Within HSE, Ca2Ta2O7 (Fd-3m) (-2% biaxial strain in the (001) plane) is found to have a volume of 13 Å³ per atom. In the lab, unstrained Ca2Ta2O7 (Fd-3m) shows a volume of 12.67 Å³/atom (diffraction). Within WC, cubic O6Pb2ScTa (at a pressure of 12 GPa) is found to have a calculated band gap of 2.5 eV. Al2O3 (Pbcn) was studied in PBE0, where its calculated band gap equals 8.3 eV. As measured, Al2O3 (phase not stated) has a band gap of 9.0 eV (bulk). Within PBEsol+D3, CuC2N3 (Cmcm) (remark: doubtful) is found to have a hole mass (harmonic mean over directions) of 1.079 m_e. AgInGa5 (P4/mmm) (+1.2% biaxial strain in the (110) plane) was studied in r²SCAN, where its strain normal to the (110) plane equals -2.477 %. Within GGA-PBEsol, rhombohedral Cu4Pt3 (R3m) (+2% (0001) biaxial strain) is found to have a density of states within about 0.2 eV of the Fermi level of 0.549 states/eV per atom, an energy relative to the unstrained cell of 12.21 meV/atom and a mean in-plane stress, positive in tension of 7.015 GPa. Within r²SCAN, monoclinic AgCd2GaSe4 (Cm) (-1% (010) biaxial strain) is found to have a volume of 27 Å³ per atom. Within HSE, V11Ni (Immm) (remark: doubtful: it includes the strain energy of another functional's geometry) is found to have an energy of formation of -0.1 eV per atom. tetragonal aluminum telluride (I41md) was studied in r²SCAN, where its volume equals 36 Å³ per atom. orthorhombic AuSn (Cmmm) was studied in GGA-PBEsol, where its density equals 12.37 g/cm³, its mean distance to the nearest neighbour equals 2.985 Å, its lattice constant a equals 4.768 Å, its lattice constant b equals 4.945 Å, its lattice constant c equals 3.593 Å and its shortest distance from Au to another atom equals 2.985 Å. When AuSn (δ, NiAs type, P63/mmc) is measured, the density is 11.74 g/cm³. orthorhombic FeLaSe3 (Pnma) (alternating spin-up and spin-down (001) planes) was studied in r²SCAN, where its density equals 6.018 g/cm³ and its mean distance to the nearest neighbour equals 2.637 Å. Within PBEsol+DMFT, monoclinic F8NiSn2Sr (P2/m) is found to have a largest lasting moment of a d shell in the paramagnet of 1.933 μB and a largest instantaneous moment of a d shell of 1.950 μB. rhombohedral I6Li2Te (R-3) was studied in TASK, where its calculated band gap equals 2.7 eV. Within PET-OMat-S (machine-learned potential), CaIn2Te4 (I422) is found to have an elastic constant C44 of 14.20 GPa and a Poisson's ratio (Hill average) of 0.339. La3Pb7 (Cmmm) was studied in r²SCAN (remark: without LO-TO splitting), where its top optical phonon equals 125 cm⁻¹. orthorhombic PtSbSe (Pmn21) was studied in HSEsol, where its density of states within about 0.2 eV of the Fermi level equals 0.409 states/eV per atom. orthorhombic InO2Y (Cccm) was studied in r²SCAN, where its calculated band gap equals 0.0 eV. Within LAK, tetragonal As2In5N3 (I4/mmm) is found to have a density of states within about 0.2 eV of the Fermi level of 0.368 states/eV per atom. Within HSE12s+SOC, orthorhombic scandium disilicide (Cmcm) is found to have a volume of 17 Å³ per atom. Experimentally, ScSi2 (P6/mmm) has a volume of 14.97 Å³/atom (diffraction). CGaTi2 MAX phase (uniaxial [0001] strain of -2.4%) was studied in r²SCAN, where its lattice constant a equals 3.085 Å, its lattice constant c equals 13.04 Å, its density equals 5.482 g/cm³, its mean distance to the nearest neighbour equals 2.277 Å, its shortest distance from Ga to its first shell of neighbours equals 2.776 Å and its longest distance from Ga to its first shell of neighbours equals 3.085 Å. Experiment gives unstrained CGaTi2 (MAX phase, P63/mmc) a = 3.07, c = 13.52 Å. Within rVV10, trigonal FeTaTe2 (P3m1) (moments aligned ↑↑↓) is found to have a lattice constant a of 4.106 Å, a lattice constant c of 6.823 Å, a density of 8.202 g/cm³ and a mean distance to the nearest neighbour of 2.570 Å. monoclinic C8H18N2Se4 (C2/m) was studied in HSE06+D3, where its calculated band gap equals 2.3 eV. orthorhombic Co5Ir3 (Pmm2) was studied in mTASK, where its density of states within about 0.2 eV of the Fermi level equals 0.782 states/eV per atom, its spin polarisation near the Fermi level equals -31.70 % and its largest spin moment on one atom equals 2.140 μB. monoclinic strontium superoxide (C2/c) was studied in LAK (remark: doubtful: it includes the strain energy of another functional's geometry), where its energy of formation equals -1.2 eV per atom. monoclinic AgBiZn (C2/m) (+1.2% (010) biaxial strain) was studied in r²SCAN, where its volume equals 23 Å³ per atom. Au3AgIn3Bi2 (C2221) was studied in r²SCAN, where its density of states within about 0.4 eV of the Fermi level equals 0.347 states/eV per atom. orthorhombic CdMg3P3Rb (Pmm2) (using the CsMg3CdP3 cell parameters) was studied in r²SCAN, where its bulk modulus equals 27 GPa. Within r²SCAN, tetragonal C6Si5Ta (P-4m2) is found to have a volume of 11 Å³ per atom. Within r²SCAN, tetragonal Li2MgS4Si (I-42m) is found to have an elastic constant C33 of 56.31 GPa, an elastic constant C44 of 25.70 GPa, a Poisson's ratio (Hill average) of 0.302, a longitudinal speed of sound in a polycrystal of 6.106 km/s, a transverse speed of sound in a polycrystal of 3.253 km/s and an elastic Debye temperature of 398.0 K. tetragonal GeNi9Pt2 (I4/mmm) (I4/mmm configuration, 67% heteroatomic pairs) was studied in r²SCAN, where its density of states within about 0.4 eV of the Fermi level equals 0.913 states/eV per atom, its spin polarisation near the Fermi level equals -56.21 %, its largest spin moment on one atom equals 0.824 μB and its energy relative to the P4/mmm order equals -3.419 meV/atom. Within r²SCAN, Ba2PdGa3 (Fmmm) is found to have a volume of 28 Å³ per atom. Ba2Mg2Sb3 (C2/m) was studied in HSE12s, where its calculated smallest direct gap equals 0.723 eV.